formula, space group, case, method, remark, result, lab value
NiFe₅, #123, -, r²SCAN, -, E_form 0.01 eV/atom, -
NdNi2P2, I4/mmm, -, r²SCAN, -, nickel electric field gradient (V_zz) 1.46 ×10²¹ V/m²; η of the EFG at Ni 0.00; abs(C_Q) for Ni 5.72 MHz; Ni NQR frequency ν_NQR (highest line) 2.86 MHz; phosphorus electric field gradient (V_zz) 7.05 ×10²¹ V/m²; η of the EFG at P 0.00, -
Tm₂HoNa₃S₆, #12, -, r²SCAN, -, valence-band separation E_v1 − E_v2 0.00 eV, -
BaSr3Sb2O, I4mm, -, r2SCAN+rVV10, -, m_n* parallel to the (001) plane 0.18 m0; electron mass parallel to the c-axis 0.99 m0, -
La3Pt4Si2, C2/m, -, r²SCAN, "metallic, and in good metals electrons carry most of the heat", ratio of bulk modulus to shear modulus 3.70; compressional wave velocity 3.85 km/s; transverse wave speed c_T 1.71 km/s; mean sound speed 1.93 km/s; Debye temperature 204 K; κ_min 0.51 W/m·K, -
Sn₄Zn₃RhBa₂, #115, 119Sn Mössbauer spectrum, r²SCAN, -, average isomer shift relative to CaSnO₃ or SnO₂ 2.05 mm/s, -
YNbO2(SeO3)2, Cmce, -, r²SCAN, -, electron band mass 2.60 m0, -
Ir2Zn2B, P4/mbm, -, r²SCAN, -, cell volume per atom 13.3 A^3/atom, Ir2Zn2B (Cmcm): volume = 12.73 Å³/atom (diffraction)
Cu₃Pd₆Ni₂, #2, -, r²SCAN, -, nickel 3d density of states at the Fermi energy per eV per nickel atom 1.04; palladium 4d density of states at the Fermi energy per eV per palladium atom 0.44; copper 3d density of states at the Fermi energy per eV per copper atom 0.17, -
Zr5P2Te4, R-3m, -, r2SCAN+rVV10, -, g(E_F) 0.27 per eV per atom, -
GaCoBi₂O₆, #8, -, HSE06, -, calculated minimum direct band gap 2.73 eV; calculated band gap in the presence of spin-orbit coupling 2.60 eV, -
Bi₂AlLiCs₂, #72, -, r2SCAN+rVV10 shifted to the HSE06 gap, -, static index of refraction (electronic only) 2.97; electronic part of the relative permittivity (ε_el) 8.82; n at 589 nm 3.68; Δn (long-wavelength limit) 0.280; birefringence at a wavelength of 589 nm 0.326; threshold energy for direct absorption of 1 per micrometer 1.47 eV, -
C₅H₆N₄OS, #15, -, r2SCAN+rVV10, -, average Bader charge of C 0.79 e; average Bader charge of H 0.44 e; average Bader charge of O -1.25 e; average Bader charge of N -1.33 e; average Bader charge of S -0.04 e, -
K₃S₃O₁₁H, #14, -, r2SCAN shifted to the HSE06 gap, -, static index of refraction (electronic only) 1.53; electronic part of the relative permittivity (ε_el) 2.35; n at 589 nm 1.54; Δn (long-wavelength limit) 0.015; birefringence at a wavelength of 589 nm 0.016; reciprocal dispersive power 83, -
ZnAgRh₂Ba₄, #187, -, r2SCAN+rVV10, -, real permittivity ε′ at 633 nm 1.6; imaginary dielectric function ε_2(633 nm) 14, -
CuK₅As₂, #166, -, r2SCAN with spin–orbit coupling, -, spin-orbit-induced spin splitting in the valence band 0.00 meV; k-linear spin-splitting coefficient of the valence band 0.00 eV Å; spin splitting of the conduction band 0.00 meV; coefficient α of the linear-in-k spin splitting in the conduction band 0.00 eV Å, -
Pu₃Cs₂Br₈, #12, -, r2SCAN+rVV10, -, Pu-site μ_spin magnitude (incl. SOC) 5.17 Bohr magnetons; spin contribution to the total magnetic moment with SOC 17.59 μB per formula unit, -
GdPSe₂S₂, #2, -, r2SCAN+rVV10, -, nearest-neighbour bond length d(P–S) 2.00 Å; nearest-neighbour bond length d(P–Se) 2.22 Å; nearest-neighbour bond length d(Gd–S) 2.75 Å, -
Hf5NbSi4, P4/m, -, r²SCAN, -, K_0 159 GPa, -
RePm₆O₁₂, #148, -, r²SCAN, -, electron band mass 7.80 m0, -
TbRhSn, P-62m, -, r²SCAN, -, elastic shear modulus 40.8 GPa; modulus of elasticity 110 GPa; lateral contraction ratio ν 0.34; crystal density 10 g/cm3; inverse volume compressibility 116 GPa; universal anisotropy 0.84, -
Ga₄CrV₄, #139, -, r²SCAN, -, vanadium 3d occupation number per atom 4.0; occupied V 3d band centre relative to E_F -1.70 eV; chromium 3d occupation number per atom 5.1; occupied Cr 3d band centre relative to E_F -1.94 eV; gallium 4s occupation number per atom 1.1; occupied Ga 4s band centre relative to E_F -7.10 eV, -
CoTi₈Sb₂, #12, -, r²SCAN, -, E_form -0.30 eV/atom, -
La3Ga3Al, C2/m, -, r²SCAN, -, magnetization M 0.13 μB/atom, -
Ag₅F₇, #2, -, HSE06, -, calculated minimum direct band gap 0.80 eV, -
Al₂Cu₂TeSe₃, #5, -, r2SCAN shifted to the HSE06 gap, -, "RI at 589 nm (16° from the c axis) 2.84; n (E ∥ b, λ = 589 nm) 2.86; index of refraction at 43° to the a-axis for a wavelength of 589 nm 2.91", -
Zn₃CoLa₄, #123, -, r²SCAN, -, interband contribution to ε_2 at 3 eV 9.8; interband contribution to ε_2 at 5 eV 6.0, -
Sn₂AgCuBa, #119, -, r²SCAN, -, tin 5s occupation number per atom 1.6; occupied Sn 5s band centre relative to E_F -7.32 eV; tin 5p occupation number per atom 3.4; occupied Sn 5p band centre relative to E_F -2.31 eV, -
MoAgCsCl₆, #149, -, r2SCAN+U+rVV10, -, nearest-neighbour bond length d(Mo–Cl) 2.41 Å; nearest-neighbour bond length d(Ag–Cl) 2.72 Å; nearest-neighbour bond length d(Cs–Cl) 3.41 Å, -
AgCu₄Mg₅, #123, -, r²SCAN, -, real permittivity ε′ at 633 nm -20; imaginary dielectric function ε_2(633 nm) 25, -
OsRb₂CsO₄, #119, -, r²SCAN, -, ΔE to next VB (same spin) 1.58 eV, -
LaPt4In, F-43m, -, r²SCAN, -, K_0 162 GPa, -